Computed values

According to DFT-HSE06, LaOBr (P4/nmm) has a theoretical smallest direct gap of 5.30 eV, a theoretical band gap with SOC of 5.13 eV and a theoretical min. direct gap (incl. SOC) of 5.13 eV. In experiments on LaOBr (P4/nmm), the band gap is 5.35 eV (powder, diffuse reflectance) and the optical gap is 5.35 eV (powder, diffuse reflectance edge).
At the DFT-HSE06 level, MnSnF4 (I41md) shows a theoretical smallest direct gap of 4.72 eV and a theoretical band gap with SOC of 4.54 eV.
According to GW (G0W0 from r²SCAN), Cd2TeSe (P-4m2) has a theoretical smallest direct gap of 1.59 eV, a quasiparticle renormalization factor Z at the VBM of 0.76, a Z factor at the conduction band edge of 0.79, a theoretical band gap with SOC of 1.38 eV and a theoretical min. direct gap (incl. SOC) of 1.38 eV.
According to DFT-HSE06, Ba$_{2}$Y$_{2}$Mn$_{4}$O$_{11}$ (barium yttrium manganese oxide) (Cmmm) has a theoretical smallest direct gap of 3.00 eV.
At the DFT-r2SCAN level, rubidium ditungstate (P2$_{1}$/c) shows a theoretical smallest direct gap of 3.52 eV and a theoretical band gap with SOC of 2.94 eV.
According to DFT-HSE06, Rb$_{2}$NaP (rubidium sodium phosphide) (P6$_{3}$/mmc) has a theoretical smallest direct gap of 0.90 eV and a theoretical band gap with SOC of 0.89 eV.
At the DFT-r2SCAN level, BaSrLuBiO6 (Pc) shows a theoretical smallest direct gap of 2.57 eV and a theoretical band gap with SOC of 2.26 eV.
According to DFT-HSE06, Cs3U2NpS9 (P-3m1) has a theoretical smallest direct gap of 1.15 eV.
At the DFT-HSE06 level, KSnP (P63mc) shows a theoretical smallest direct gap of 1.52 eV, a theoretical band gap with SOC of 1.43 eV and a theoretical min. direct gap (incl. SOC) of 1.51 eV.
At the DFT-HSE06 level, C$_{10}$H$_{12}$Cl$_{2}$N$_{2}$ (P2$_{1}$/c) shows a theoretical smallest direct gap of 3.63 eV and a theoretical band gap with SOC of 3.62 eV.
At the DFT-HSE06 level, C$_{19}$H$_{17}$NO$_{3}$ (P$\bar{1}$) shows a theoretical smallest direct gap of 2.80 eV and a theoretical band gap with SOC of 2.78 eV.
At the DFT-HSE06 level, Rb$_{3}$Ac$_{3}$PaSe$_{8}$ (rubidium actinium protactinium selenide) (R$\bar{3}$m) shows a theoretical smallest direct gap of 2.22 eV.
At the DFT-HSE06 level, MgHgCd$_{2}$S$_{4}$ (magnesium mercury cadmium sulfide) (I$\bar{4}$2m) shows a theoretical smallest direct gap of 2.21 eV, a theoretical band gap with SOC of 2.20 eV and a theoretical min. direct gap (incl. SOC) of 2.20 eV.
At the DFT-HSE06 level, NaBiMnF6 (P-31c) shows a theoretical smallest direct gap of 4.86 eV and a theoretical band gap with SOC of 4.03 eV.
According to DFT-HSE06, Tl$_{2}$UPuSe$_{4}$ (thallium uranium plutonium selenide) (P2/m) has a theoretical smallest direct gap of 1.37 eV.
According to DFT-r2SCAN, Rb$_{5}$Rh$_{2}$O$_{6}$ (rubidium rhodium oxide) (C2/c) has a theoretical smallest direct gap of 0.66 eV.